Computed values

Experimentally, CsPbBr1.5Cl1.5 (alloy, Pnma) has a band gap of 2.6 eV (diffuse reflectance). Cs2Pb2Cl3Br3 in Pmmm was studied in HSE06@PBE, where its calculated E$_{g}$ equals 2.1 eV.
Within optB88-vdW, TaNbC$_{2}$ in P3m1, trigonal (at the lattice parameters of TaNbN$_{2}$) is found to have a calculated E$_{g}$ of 0.0 eV.